Calculated properties

| Crystal | Symmetry | Case | Theory | Result | experiment |
|---|---|---|---|---|---|
| NbTaTi2N4 | Pmm2 | - | optB88-vdW | atomic volume 10.2 Å³/atom | - |
| chalcopyrite copper indium sulfide | I-42d | - | PET-MAD-S 1.6 (machine-learned potential) | atomic volume 21.2 Å³/atom | volume = 21.20 Å³/atom (diffraction) |
| SnAuTeSe | R3m | - | PBE+D3(BJ) | density of electronic states g(E) within roughly 0.2 eV on either side of the Fermi level 0.433 states/eV per atom; mean Fermi speed 7.732 10⁵ m/s | - |
| InNiAuMn | F-43m | - | GGA-PBEsol | ρ 11.47 g/cm³; average nearest-neighbor distance 2.715 Å; lattice parameter a 6.269 Å; mean distance between the gold site and the 8 closest atoms 2.715 Å | - |
| monoclinic sodium hydroxide | P21/m | +1% (001) biaxial strain | GGA-PBEsol | longest H–X distance (X = first-shell neighbor) 0.978 Å; strain perpendicular to the (001) plane -0.597 % | - |
| ordered GeS0.5Se0.5 | P21/m | - | rev-vdW-DF2 | hole effective mass m_h* harmonically averaged over directions 0.469 m₀ | - |
| IrMoO5 | Amm2 | -1.6% biaxial strain in the (001) plane | r2SCAN meta-GGA | longest Ir–X distance (X = first-shell neighbor) 2.056 Å; strain perpendicular to the (001) plane 0.713 % | - |
| ordered W0.75Mo0.25Se2 | - | two-dimensional structure, in the W3MoS8 lattice | GGA-PBEsol | electron affinity (EA) 3.66 eV | - |